{"formula": "SnSi3", "sg": "P3m1", "case": "Ge substituting for Si (site 3 of 9), 1 in 27", "xc": "DFT-LDA", "density of states within about 0.4 eV of the Fermi level [states/eV per atom]": 0.122}
{"formula": "CuAu-type NiPt", "xc": "r2SCAN meta-GGA", "density of states within about 0.4 eV of the Fermi level [states/eV per atom]": 1.027, "spin polarisation near the Fermi level [%]": -60.19, "largest spin moment on one atom [μB]": 0.963, "experiment": "Ni0.5Pt0.5 (alloy, Fm-3m): ordered moment = 0.28 μB (for Ni, magnetic diffuse neutron scattering)"}
{"formula": "Sc2VIr5B2 (scandium vanadium iridium boride)", "sg": "P4/mbm", "xc": "r2SCAN meta-GGA", "density of states within about 0.4 eV of the Fermi level [states/eV per atom]": 0.335, "spin polarisation near the Fermi level [%]": 51.16, "largest spin moment on one atom [μB]": 1.194}
{"formula": "In3Ga2As3PSb", "sg": "Cm", "xc": "r2SCAN meta-GGA", "mean distance from P to its 4 nearest neighbours [Å]": 2.492, "mean distance from As to its 4 nearest neighbours [Å]": 2.584}
{"formula": "TiSiGe", "sg": "Fdd2", "xc": "TPSS", "remark": "doubtful: it includes the strain energy of another functional's geometry", "formation energy [eV per atom]": -0.54}
{"formula": "SrCuSi3 (strontium copper silicide)", "sg": "I4mm", "case": "neutral V_Sr, 25-atom supercell, elemental reference states", "xc": "r2SCAN+D3(BJ)-ATM", "remark": "doubtful", "formation energy [eV]": 3.35}
{"formula": "Zr3Ta2AlC2 (zirconium tantalum aluminum carbide)", "sg": "P3m1", "case": "(11-20)-oriented surface, 6.3 Å thick layer", "xc": "HSE06 hybrid DFT", "remark": "doubtful: it includes the strain energy of another functional's geometry", "surface energy [J/m²]": 2.41}
{"formula": "Sc2IrO6 (scandium iridium oxide)", "sg": "P4_2/mnm", "case": "(001)-oriented surface, 14.0 Å thick layer", "xc": "HSE06 hybrid DFT", "work function [eV]": 3.94}
{"formula": "NbSe5 (niobium selenide)", "case": "freestanding sheet", "xc": "DFT (PBEsol)", "density of states within about 0.4 eV of the Fermi level [states/eV per atom]": 0.339}
{"formula": "Ca2Zn3In", "sg": "Cm", "case": "(010) surface, 6.8 Å film", "xc": "HSE06 hybrid DFT", "remark": "doubtful: it includes the strain energy of another functional's geometry", "surface energy [J/m²]": 0.88}
{"formula": "In2GaAlAs4 (indium gallium aluminum arsenide)", "sg": "R3m", "case": "Sn_Al, 1 in every 4 substituted", "xc": "r2SCAN meta-GGA", "remark": "doubtful", "substitution energy [eV]": 1.52}
{"formula": "ZrTa2AlC2 (zirconium tantalum aluminum carbide)", "sg": "P6_3/mmc", "case": "neutral H_i, 48-atom supercell", "xc": "vdW-DF3-opt2", "remark": "doubtful: the average over energy may be far from the value at the Fermi level itself, and can even change the other way", "density of states within about 0.4 eV of the Fermi level [states/eV per atom]": 0.282}
{"formula": "Ni3Te2Se4", "sg": "C2/m", "case": "(110)-oriented surface, 14.4 Å thick layer", "xc": "r2SCAN meta-GGA", "density of states within about 0.2 eV of the Fermi level [states/eV per atom]": 0.618}
{"formula": "GaS", "sg": "C2/m", "case": "sheet, 1 layer", "xc": "HSE06+D3(BJ)", "ionization potential [eV]": 6.48, "experiment": "GaS (P63/mmc): ionisation energy = 6.5 eV"}
{"formula": "Sc3Zn2Ga", "sg": "P4/mmm", "xc": "DFT-LDA", "density of states within about 0.2 eV of the Fermi level [states/eV per atom]": 0.852}
{"formula": "N2H3I3", "sg": "P2_1/m", "xc": "HSE06+D3", "calculated widest gap near the Fermi level [eV]": 1.733, "calculated gap between filled and empty levels [eV]": 1.733}